Ba3Cr2O8 in No. 166; HSEsol (remark: in its own antiferromagnetic order); net magnetization: 0.0 μB/atom
CdIn2S4 in No. 227; PBE+D3; a: 10.890 angstrom; vs experiment: a = 10.797 Å (spinel)
CaV2O6 in No. 12, r2SCAN-D4 optimized structure; DFT-r2SCAN; ion-clamped dielectric constant: 3.71
NbRh3 in Pm-3m; PBE0; aggregate shear modulus: 176 GPa; orientation-averaged Young's modulus: 439 GPa; ν_iso: 0.247; elastic stiffness c11: 479 GPa; elastic stiffness c12: 195 GPa; elastic stiffness c13: 195 GPa
perovskite SmScO3; HSEsol (remark: 4f levels left out); theoretical energy gap: 6.3 eV; vs experiment: SmScO3 (Pnma): band gap = 5.55 eV (film, ellipsometry)
schafarzikite (FeSb2O4); DFT-PBEsol (remark: in its own antiferromagnetic order); net magnetization: 0.0 μB/atom
GdC2 in No. 139; r2SCAN0; atomic volume: 15 Å3/atom
monoclinic Li2CO3; RPBE; atomic volume: 11 Å3/atom; vs experiment: volume = 9.74 Å³/atom (diffraction)
YbTe in Fm-3m; LAK; E_f: -1.6 eV per atom
cubic CaTiO3 in No. 221; r2SCAN+rVV10; theoretical minimum vertical gap between the valence and conduction bands: 2.80 eV; vs experiment: CaTiO3 (orthorhombic perovskite, Pnma): smallest direct gap = 3.5 eV (Gamma-Gamma, approximate)
alpha-Bi2O2(SeO3); PBE+D3 (remark: of the electrons alone, at long wavelengths); refr. index: 2.28; birefringence Δn: 0.132
CsCl-type TlBr in Pm-3m; r2SCAN0; ion-clamped dielectric constant: 5.00; vs experiment: electronic permittivity = 5.41 (CsCl type)
FeAl2O4 in No. 227; DFT-PBEsol; atomic volume: 10 Å3/atom; vs experiment: volume = 9.69 Å³/atom (diffraction)
Th2S3 in No. 62; DFT-PBE; E_f: -2.0 eV per atom; vs experiment: formation enthalpy = -262 kcal/mol (298 K)
1T-ZrS2; LAK (remark: without LO-TO splitting); top zone-centre optical mode: 322 cm⁻¹; vs experiment: highest zone-centre phonon = 334 cm⁻¹ (1T trigonal, 300 K, micro-Raman spectroscopy)
mcconnellite (CuCrO2); SCAN; aggregate shear modulus: 63.9 GPa; orientation-averaged Young's modulus: 171 GPa; ν_iso: 0.340; elastic stiffness c11: 249 GPa; elastic stiffness c12: 83.2 GPa; elastic stiffness c13: 140 GPa; vs experiment: C11 = 242 GPa (experimental value quoted from Aktas et al.)
Tl3TaS4 in No. 217; r2SCAN+D3; theoretical minimum vertical gap between the valence and conduction bands: 2.88 eV; vs experiment: optical gap = 2.6 eV (optical transmittance edge)
CrOCl in Pmmn; r2SCANh; elastic stiffness c33: 14.9 GPa; elastic stiffness c44: 5.6 GPa; elastic stiffness c66: 62.5 GPa
cubic ZrW2O8 in No. 198; r2SCAN+D3 (remark: D3 may have made this false); atomic volume: 18 Å3/atom; vs experiment: volume = 17.44 Å³/atom (diffraction)
Ba2YbTaO6 in Fm-3m; r2SCAN+D4; a: 8.384 angstrom; vs experiment: a = 8.39 Å (diffraction)
C1b MnNiSb; rev-vdW-DF2; atomic volume: 17 Å3/atom; vs experiment: volume = 17.29 Å³/atom (diffraction)
ilmenite NaBiO3; LAK; a: 5.626 angstrom; unit-cell parameter c: 15.716 angstrom; vs experiment: a = 5.56, c = 16.02 Å (diffraction)
MnSiO3 clinopyroxene; PBE0 (remark: in its own antiferromagnetic order); net magnetization: 0.0 μB/atom
cubic AlN in No. 216; B3LYP; theoretical minimum vertical gap between the valence and conduction bands: 6.07 eV; vs experiment: AlN (F-43m): smallest direct gap = 5.93 eV (film, spectroscopic ellipsometry)